crystal & space group & case & experiment & theory & remark & result \\
\hline
CaZrCd4Sb4 & P2/m, no. 10 & (001)-plane biaxial strain: -1.5% & - & DFT-PBEsol & - & a-axis length 6.893 Å; cell parameter along the b axis 4.981 Å; c 7.597 Å; ρ 6.803 g cm⁻³; avg. NN distance r_NN 2.913 Å; min. Cd–1NN distance 2.865 Å \\
Ga2AlAs3 & Cm, no. 8 & - & - & DFT-PBEsol & - & a-axis length 20.89 Å; cell parameter along the b axis 4.024 Å; c 6.966 Å; ρ 4.705 g cm⁻³; avg. NN distance r_NN 2.461 Å \\
Ba2CaOsO6 & Fm-3m, no. 225 & - & a = 8.319 Å (double perovskite) & DFT-PBEsol & - & a-axis length 8.344 Å; ρ 6.871 g cm⁻³; avg. NN distance r_NN 2.163 Å \\
Fe3Co3Si2 & R3m, no. 160 & (0001)-plane biaxial strain: +1% & - & DFT (LDA) & - & a-axis length 3.918 Å; c 18.90 Å; ρ 7.939 g cm⁻³; avg. NN distance r_NN 2.358 Å; min. Co–1NN distance 2.348 Å; maximum first-shell bond length around cobalt 2.407 Å \\
BST50 (BaSrTi2O6) & Fm-3m, no. 225 & - & - & DFT-PBEsol & - & a-axis length 7.885 Å; ρ 5.646 g cm⁻³; avg. NN distance r_NN 2.134 Å \\
Hg2TeS & Ima2, no. 46 & - & - & DFT-PBEsol & - & a-axis length 7.290 Å; cell parameter along the b axis 7.311 Å; c 7.359 Å; ρ 9.498 g cm⁻³; avg. NN distance r_NN 2.703 Å \\
CdZnSSe & P3m1, no. 156 & - & - & DFT-PBE & - & a-axis length 4.106 Å; c 13.59 Å; ρ 4.833 g cm⁻³; avg. NN distance r_NN 2.475 Å; min. Zn–1NN distance 2.355 Å; maximum first-shell bond length around zinc 2.508 Å \\
CdZnTe2 & R3m, no. 160 & (0001)-plane biaxial strain: -1.5% & - & DFT (LDA) & - & a-axis length 4.311 Å; c 21.84 Å; ρ 6.138 g cm⁻³; avg. NN distance r_NN 2.632 Å; min. Cd–1NN distance 2.726 Å; maximum first-shell bond length around cadmium 2.755 Å \\
WTiO4 & Cmmm, no. 65 & (010)-plane biaxial strain: +1% & - & DFT-PBEsol & - & a-axis length 6.697 Å; cell parameter along the b axis 6.830 Å; c 2.869 Å; ρ 7.484 g cm⁻³; avg. NN distance r_NN 1.983 Å; min. O–1NN distance 1.974 Å \\
In2GaAlO6 & R3, no. 146 & - & - & DFT-PBEsol & - & a-axis length 5.209 Å; c 13.59 Å; ρ 6.588 g cm⁻³; avg. NN distance r_NN 1.958 Å; min. O–1NN distance 1.893 Å; maximum first-shell bond length around oxygen 2.272 Å \\
PdNiSi2 & P21/m & +0.75% biaxial strain in the (001) plane & - & DFT-PBEsol & - & a-axis length 5.400 Å; cell parameter along the b axis 3.421 Å; c 5.795 Å; ρ 6.865 g cm⁻³; avg. NN distance r_NN 2.332 Å; min. Pd–1NN distance 2.431 Å \\
bcc potassium & - & - & a = 5.25 Å (bcc, equilibrium value at absolute zero) & DFT-PBE & doubtful & a-axis length 5.283 Å; avg. NN distance r_NN 4.575 Å; min. K–1NN distance 4.575 Å; maximum first-shell bond length around potassium 4.575 Å \\
NiAgIn & P3m1, no. 156 & [1-100] axis strained uniaxially by -1% & - & DFT-PBEsol & - & a-axis length 4.406 Å; c 5.530 Å; ρ 9.967 g cm⁻³; avg. NN distance r_NN 2.671 Å; min. Ni–1NN distance 2.655 Å; maximum first-shell bond length around nickel 3.254 Å \\
Cu2AsBr & P3m1 & +3% uniaxial strain along [11-20] & - & DFT-PBEsol & - & a-axis length 3.524 Å; c 7.232 Å; ρ 5.872 g cm⁻³; avg. NN distance r_NN 2.328 Å; min. Cu–1NN distance 2.251 Å; maximum first-shell bond length around copper 2.479 Å \\
cubic SrTiO3 & Pm-3m & -0.8% uniaxial strain along [111] & unstrained SrTiO3 (Pm-3m): a = 3.91 Å (single crystal, substrate, X-ray diffraction); unstrained SrTiO3 (perovskite, Pm-3m): density = 5.12 g/cm³ (from unit-cell volume) & DFT-PBEsol & - & a-axis length 3.891 Å; ρ 5.174 g cm⁻³; avg. NN distance r_NN 2.105 Å; min. O–1NN distance 1.945 Å; maximum first-shell bond length around oxygen 1.945 Å; mean lateral strain ε_lat 0.200 % \\
Ni3Sn2Sb2 & Cm & -0.8% biaxial strain in the (001) plane & - & DFT-PBEsol & - & a-axis length 12.02 Å; cell parameter along the b axis 3.999 Å; c 5.282 Å; ρ 8.846 g cm⁻³; avg. NN distance r_NN 2.557 Å; min. Ni–1NN distance 2.488 Å \\
In2Ga2As3Sb & Pm, no. 6 & - & - & DFT-PBE & - & a-axis length 7.027 Å; cell parameter along the b axis 4.277 Å; c 7.499 Å; ρ 5.273 g cm⁻³; avg. NN distance r_NN 2.579 Å; interaxial angle β in the conventional cell 90.17 degrees \\
SiSn & Cm & - & - & DFT-PBEsol & - & a-axis length 13.98 Å; cell parameter along the b axis 4.195 Å; c 5.998 Å; ρ 4.584 g cm⁻³; avg. NN distance r_NN 2.484 Å; interaxial angle β in the conventional cell 114.9 degrees \\
Ba2PtAuAs2 & P-6m2, no. 187 & - & - & DFT-PBE & - & a-axis length 4.460 Å; c 9.516 Å; ρ 8.273 g cm⁻³; avg. NN distance r_NN 2.864 Å; min. Pt–1NN distance 2.575 Å; maximum first-shell bond length around platinum 2.575 Å \\
InAl5Sb6 & C222 & +1.2% uniaxial strain along [100] & - & DFT-PBEsol & - & a-axis length 6.299 Å; cell parameter along the b axis 18.59 Å; c 6.201 Å; ρ 4.484 g cm⁻³; avg. NN distance r_NN 2.686 Å; min. Al–1NN distance 2.671 Å \\
In5PAs2Sb2 & R3m & +2% biaxial strain in the (0001) plane & - & DFT-PBE & - & a-axis length 4.559 Å; c 54.24 Å; ρ 5.094 g cm⁻³; avg. NN distance r_NN 2.716 Å; min. P–1NN distance 2.581 Å; maximum first-shell bond length around phosphorus 2.726 Å \\
CdMgC2S6 & R-3, no. 148 & - & - & DFT-r2SCAN & - & a-axis length 5.940 Å; c 18.88 Å; ρ 3.049 g cm⁻³; avg. NN distance r_NN 1.893 Å; min. Mg–1NN distance 2.589 Å; maximum first-shell bond length around magnesium 2.589 Å \\
Cd3ZnSe4 & P3m1 & - & - & DFT-PBEsol & - & a-axis length 4.216 Å; c 13.90 Å; ρ 5.575 g cm⁻³; avg. NN distance r_NN 2.563 Å \\
WMoN2 & P-3m1 & -1% biaxial strain in the (0001) plane & - & DFT-PBE & - & a-axis length 2.830 Å; c 5.782 Å; ρ 12.74 g cm⁻³; avg. NN distance r_NN 2.179 Å; min. N–1NN distance 2.177 Å; maximum first-shell bond length around nitrogen 2.186 Å \\
W2SSe3 & C2/m, no. 12 & - & - & r2SCAN+D3(BJ) & - & a-axis length 26.49 Å; cell parameter along the b axis 3.266 Å; c 5.654 Å; ρ 8.837 g cm⁻³; avg. NN distance r_NN 2.467 Å; interaxial angle β in the conventional cell 101.9 degrees \\
t-zirconia & - & [110] axis strained uniaxially by -2% & unstrained ZrO2 (P42/nmc): a = 3.599, c = 5.159 Å (powder X-ray diffraction); unstrained ZrO2 (tetragonal, P42/nmc): density = 6.1 g/cm³ & DFT-PBEsol & - & a-axis length 3.561 Å; c 5.197 Å; ρ 6.213 g cm⁻³; avg. NN distance r_NN 2.069 Å; min. O–1NN distance 2.069 Å; maximum first-shell bond length around oxygen 2.069 Å \\
1T-titanium diselenide & - & at a pressure of 6 GPa & TiSe2 (CdI2 type (C6), P-3m1) at ambient pressure: a = 3.54, c = 5.99 Å; TiSe2 (hexagonal, P-3m1) at ambient pressure: density = 5.26 g/cm³ & r2SCAN+D3(BJ) & - & a-axis length 3.449 Å; c 5.659 Å; ρ 5.863 g cm⁻³; avg. NN distance r_NN 2.510 Å; min. Ti–1NN distance 2.510 Å; maximum first-shell bond length around titanium 2.510 Å \\
ScSbGe2Te2 & P4mm, no. 99 & (001)-plane biaxial strain: +1% & - & DFT-PBEsol & - & a-axis length 3.953 Å; c 8.988 Å; ρ 6.705 g cm⁻³; avg. NN distance r_NN 2.908 Å; min. Ge–1NN distance 2.795 Å; maximum first-shell bond length around germanium 2.946 Å \\
silver tellurite (Ag2TeO3) & C2/m, no. 12 & [100] axis strained uniaxially by -2% & - & DFT-PBEsol & - & a-axis length 11.32 Å; cell parameter along the b axis 6.191 Å; c 7.402 Å; ρ 5.937 g cm⁻³; avg. NN distance r_NN 2.012 Å; min. Ag–1NN distance 2.049 Å \\
Zr2HfO6 & I4/mmm, no. 139 & at a pressure of 1.5 GPa & - & DFT-r2SCAN & - & a-axis length 3.580 Å; c 15.19 Å; ρ 7.796 g cm⁻³; avg. NN distance r_NN 2.189 Å; min. Zr–1NN distance 2.196 Å; maximum first-shell bond length around zirconium 2.198 Å \\
Ba2CaTi3O9 & Amm2 & +1.5% biaxial strain in the (001) plane & - & DFT-PBE & - & a-axis length 3.997 Å; cell parameter along the b axis 5.788 Å; c 17.12 Å; ρ 5.050 g cm⁻³; avg. NN distance r_NN 2.043 Å; min. O–1NN distance 1.833 Å \\
InGa3Al2N6 & P3m1, no. 156 & - & - & DFT-PBEsol & - & a-axis length 3.210 Å; c 15.74 Å; ρ 5.461 g cm⁻³; avg. NN distance r_NN 1.937 Å \\